Task: estimate the TASK result for MgWO4 (I4_1/a).
Answer: theoretical band gap 4.12 eV
When MgWO4 (wolframite, monoclinic, P2/c) is measured, the band gap is 4.06 eV.

Q: What does MS-B86bl give for Y2Pd4SnSi3 (Amm2)?
A: The theoretical band gap is 0.00 eV.

Task: estimate the HISS result for Nb3Pt4 (I4/mmm).
Answer: theoretical band gap 0.00 eV

Task: estimate the WC result for Mg2SSe (P-4m2) (-1.2% uniaxial strain along [001]).
Answer: theoretical band gap 2.72 eV

Task: estimate the PBEsol result for L12 TiPt3 (Pm-3m) (-1% uniaxial strain along [111]).
Answer: theoretical band gap 0.00 eV

Task: estimate the PBEsol result for Zn4Se3Te (R3m).
Answer: theoretical band gap 0.46 eV

Q: What does AM05 give for Hg2ZnSeTe2 (Imm2) (at 6 GPa)?
A: The theoretical band gap is 0.00 eV.

Task: estimate the DD-PBE0 result for NaAlS2 (I-42d).
Answer: theoretical band gap 5.58 eV